Computed values

SevenNet-0 (machine-learned potential) predicts that Ba4Cu2S5O (space group C2/m) (remark: without LO-TO splitting) has a highest Γ-point phonon frequency of 314 cm^-1.

DFT (PBEsol) predicts that pyrochlore In2Ge2O7 (-0.75% biaxial strain parallel to (111)) has a V/N of 11 Å³/atom. Measurements on unstrained In2Ge2O7 (C2/m) find a volume of 12.73 Å³/atom (300 K, diffraction).

DFT (PBEsol) predicts that Ta5Ni (space group P63/mmc) (remark: doubtful) has a 589 nm extinction coefficient of 3.885 and a 193 nm extinction coefficient of 2.912.

PET-OMat-S (machine-learned potential) gives Pt2Cu2Zn (space group R-3m) a lowest optical-branch frequency at the BZ center (negative for an imaginary mode) of 44.67 cm^-1.

HSE06@PBE predicts that high quartz (SiO2) has a calculated lowest direct band-gap energy E_dir of 7.638 eV. When SiO2 (P42/mnm) is measured, the optical gap is 8.75 eV (single crystal, 290 K, optical absorption threshold).

DFT (PBEsol) gives Cu2CoSnS4 (space group Fmm2) (-3% uniaxial strain along [010]) a V/N of 18 Å³/atom. Experimentally, unstrained Cu2CoSnS4 (I-42m) has a volume of 19.63 Å³/atom (diffraction).

DFT (r2SCAN) gives HfZr3Ni2Ge2Si2 (space group Cm) (at 5 GPa) a maximum first-shell Zr–neighbour separation r_max of 3.400 Å and a volume change of -2.894 %.

PET-OMat-S (machine-learned potential) gives NpCuTe2 (space group P21/c) (remark: doubtful: it relaxed to a cell whose proportions differ from the given one's by over 8%) an enthalpy of formation of -0.5 eV atom⁻¹.

DFT (r2SCAN) gives NbW3S7Te (space group P3m1) a DOS within ~0.4 eV of EF of 0.210 states/eV per atom.

DFT (PBEsol) gives MnFe8Pt3 (space group Pmmm) (remark: not the ground state) a lowest optical-branch frequency at the BZ center (negative for an imaginary mode) of 68.00 cm^-1.

DFT (r2SCAN) gives ZnSnO3 (space group I4/mcm) (remark: doubtful) a mh* (harmonic average over directions) of 1.909 mₑ.

DFT-LDA predicts that Mn2AlPt (space group P4/mmm) (remark: not the ground state) has an enthalpy of formation of -0.3 eV atom⁻¹.

DFT (r2SCAN) gives CaCo2Ga2 (space group I4/mmm) a V/N of 16 Å³/atom.

GFN1-xTB (tight binding) gives cubic TiS2 a V/N of 19 Å³/atom. Measurements on TiS2 (C2/m) find a volume of 39.12 Å³/atom (diffraction).

DFT (r2SCAN) gives Sn4SSeTe2 (space group P4/mmm) a crystallographic density Dx of 5.951 g/cm³, a nearest-neighbor distance averaged over all atoms of 3.046 Å, an a of 4.362 Å, a c of 12.34 Å and a mean bond length between the Sn site and its 6 nearest neighbours of 3.085 Å.

DFT-LDA predicts that Au6In5Bi (space group R32) (+3% axial strain in the [1-100] direction) has a DOS within ~0.4 eV of EF of 0.372 states/eV per atom.

hybrid DFT (HSE06) gives LiCu2InTiSe4 (space group P-42m) a V/N of 26 Å³/atom.

DFT (PBEsol) predicts that Ge2Sb2Se5 (space group Cm) (+1.5% axial strain in the [100] direction) has a calculated E_gap of 0.0 eV.

mBEEF predicts that InGaAl4Sb2As4 (space group C2/m) (remark: doubtful: it includes the strain energy of another functional's geometry) has an enthalpy of formation of -0.1 eV atom⁻¹.

optB86b-vdW predicts that Cr5Rh (space group P4/mmm) (remark: doubtful) has a net spin moment of 0.5 μ_B/atom.

DFT (r2SCAN) gives TaTi2SiC4 (space group P3m1) (-1.5% biaxial strain in the (10-10) plane) a V/N of 12 Å³/atom.

PET-OMat-S (machine-learned potential) gives TaPt2Cu (space group P4/mmm) a V/N of 15 Å³/atom.

PET-OMAD-S (machine-learned potential) gives BaCaAg4Ge2S8 (space group P222) a bulk modulus B0 of 47 GPa.

GLLB-SC gives Sc2Ga4AlInO12 (space group C2) (-1% axial strain in the [100] direction) (remark: doubtful: the differences between the cells may be largely numerical noise or rounding) a mh* (harmonic average over directions) of 2.906 mₑ.

DFT (r2SCAN) predicts that RhAgNiAl5 (space group P3m1) has a DOS within ~0.2 eV of EF of 0.220 states/eV per atom.

PET-OMat-S (machine-learned potential) predicts that CrPt4RhP (space group P4/mmm) has a V/N of 15 Å³/atom.

SCAN predicts that CdInPS (space group R3m) has a V/N of 25 Å³/atom.

DFT (PBEsol) predicts that CuAsTe (space group Pbcn) (constrained to the CuAsSe lattice) has a DOS within ~0.4 eV of EF of 0.265 states/eV per atom.

HISS+SOC gives Sc3Pd2Ga4 (space group P-6) a V/N of 17 Å³/atom.

DFT (r2SCAN) predicts that TaRuCoPt (space group Pmmm) has a V/N of 14 Å³/atom.

DFT (PBEsol) gives Ti2Pd2GaSb (space group Ama2) (5 GPa) (remark: doubtful) an electron band mass of 1.01 mₑ.

DFT (r2SCAN) predicts that SrCaRh2In8 (space group Pmm2) has a V/N of 24 Å³/atom.